First-principles data

1. Cs2K2CdP2 (R-3m): r²SCAN+rVV10 atomic volume 39.8 Å^3/atom
2. LaSeCl (Pnma): r²SCAN+rVV10 formation energy from the elements -2.61 eV/atom
3. orthorhombic AgHg2Te2I (Cmc2_1): r²SCAN total magnetic moment per atom 0.00 μB per atom
4. YBi2O3 (P-3m1): r²SCAN+rVV10 formation energy from the elements -2.08 eV/atom
5. KLiBeH4 (P63): r²SCAN, of the electrons alone, at long wavelengths n 1.618, double refraction 0.004
6. monoclinic strontium squarate (C2/c): r²SCAN atomic volume 13.7 Å^3/atom
7. trigonal SrRhIO6 (P312): r²SCAN+rVV10 static dielectric constant 8.9
8. orthorhombic Rb2TiSe3 (Cmcm): HSE calculated minimum vertical gap between the valence and conduction bands 1.67 eV
9. tetragonal Li3TaS4 (I-42m): r²SCAN+rVV10 total magnetic moment per atom 0.00 μB per atom
10. orthorhombic ordered Hf0.5Ti0.5Br2 (Pmmn): r²SCAN+D4 atomic volume 23.9 Å^3/atom
11. Sc(CN2)F (P4/mbm): HSE calculated minimum vertical gap between the valence and conduction bands 4.59 eV, ρ 2.52 g/cm3, energy above the convex hull of competing phases 53 meV per atom
12. As2Te3 (P21/c): r²SCAN atomic volume 33.1 Å^3/atom; vs observed: As2Te3 (C2/m): volume 28.25 Å³/atom (diffraction)
13. RuHg3 (Pm-3m): r²SCAN (remark: the magnetic order is undecided) total magnetic moment per atom 0.00 μB per atom
14. tetragonal LaFeGe3 (I4mm): r²SCAN largest site-resolved magnetic moment 1.70 μ_B, magnetization 0.14 T, absolute DOS spin polarization at EF 7 %, energy change from FM to the most stable non-FM ordering 49 meV per magnetic atom
15. hexagonal Y2AsTe (P6_3/mmc): r²SCAN r2SCAN square-wire resistivity ρ (w = 8 nm, T = 300 K) 32.7 μΩ-cm
16. Ag3TeI (Pmm2): GGA-PBE ρ 6.23 g/cm3, energy above the convex hull of competing phases 74 meV per atom, energy of cohesion 2.33 eV/atom